Calculated properties

When CoF$_2$ [Fm-3m] is calculated with r2SCAN+rVV10, the density is 5.33 g/cm³, the energy above competing phases is 23 meV/atom and the cohesive energy is 4.49 eV/atom. Experiment gives CoF2 (P42/mnm) a density of 4.46 g/cm³ (298 K) and a cohesive energy of 4.37 eV per atom (heats of formation).

We ran HSEsol on Cs2HgPdBr6 [I4/mmm] and found that its net moment is 0.00 μB/atom.

We ran r2SCAN meta-GGA on alpha-GdB$_3$O$_6$ and found that its volume is 9.8 Å³/atom. Experimentally, it has a volume of 9.81 Å³/atom (diffraction).

When DyRbSe$_2$ [R-3m] is calculated with HSE06 hybrid DFT (remark: 4f levels left out), the calculated band gap is 2.73 eV.

When BeYB$_4$ [Pbam] is calculated with r2SCAN meta-GGA, the energy of formation is -0.48 eV/atom.

We ran r2SCAN+rVV10 on PdReCl6 [R-3] and found that its net moment is 0.12 μB/atom.

We ran r2SCAN+rVV10 on PbMgF6 [R-3] and found that its energy to give off F2 is 2.83 eV per molecule and its mass that the first step gives off as F2 is 5.5 %.

We ran r2SCAN meta-GGA on VLiN$_2$ [R3m] and found that its energy of formation is -0.71 eV/atom.

We ran r2SCANh on GaCd$_2$LiS$_4$ [I-4] and found that its net moment is 0.00 μB/atom.

When Pt$_3$MnSi [P4/nmm] is calculated with r2SCAN meta-GGA, the largest atomic moment is 4.03 μB, the magnetisation is 0.00 T, the size of the spin polarisation at Fermi level is 0.0 % and the lead of parallel spins over the best other order is -139 meV per magnetic atom.

When Ba2Si [P63/mmc] is calculated with DFT (PBE), the energy of formation is -0.26 eV/atom. Experimentally, Ba2Si (Pnma) has a formation enthalpy of -107 kJ/mol (powder, Knudsen effusion vapour pressures).

We ran HSE06+D3 on Th$_2$BaSe$_5$ [I4/mcm] and found that its calculated least direct gap is 1.36 eV, its density is 7.74 g/cm³ and its energy above competing phases is 50 meV/atom.

We ran r2SCAN+rVV10 on PdBrCl [P-1] and found that its volume is 24.9 Å³/atom.

When TaCuBa$_2$O$_6$ [Fm-3m] is calculated with r2SCAN meta-GGA, the volume is 13.1 Å³/atom.

We ran r2SCAN meta-GGA on ScLi$_2$RbF$_6$ [R3m] and found that its volume is 14.6 Å³/atom.

When Be$_2$I$_3$Cl [C2] is calculated with HSE06 hybrid DFT, the calculated least direct gap is 5.17 eV.

We ran r2SCAN meta-GGA on W2Ir2PtB5 [Imm2] and found that its density is 15.44 g/cm³, its energy above competing phases is 11 meV/atom, its cohesive energy is 7.03 eV/atom and its states at Fermi level is 0.33 per eV per atom.

When Ca(OH)$_2$·H$_2$O [Pm] is calculated with r2SCAN+D3, the calculated least direct gap is 5.48 eV.

We ran DFT (PBE) on CrZrGe [Pnma] and found that its volume is 16.7 Å³/atom.

When NaRbSiF$_6$ [F-43m] is calculated with DD-r2SCANH with spin-orbit coupling, the calculated band gap is 14.15 eV.

When Ni(SCN)2 [C2/m] is calculated with r2SCAN+rVV10, the density is 2.65 g/cm³, the energy above competing phases is 313 meV/atom and the cohesive energy is 5.05 eV/atom.

We ran r2SCAN meta-GGA on PdIrCo$_6$ [P-6m2] and found that its net moment is 1.54 μB/atom.

We ran r2SCAN+D4 on C7H5N3S2 [P1] and found that its volume is 14.2 Å³/atom.

When RhCuRb$_2$I$_6$ [Fm-3m] is calculated with r2SCAN+rVV10, the energy of formation is -0.77 eV/atom.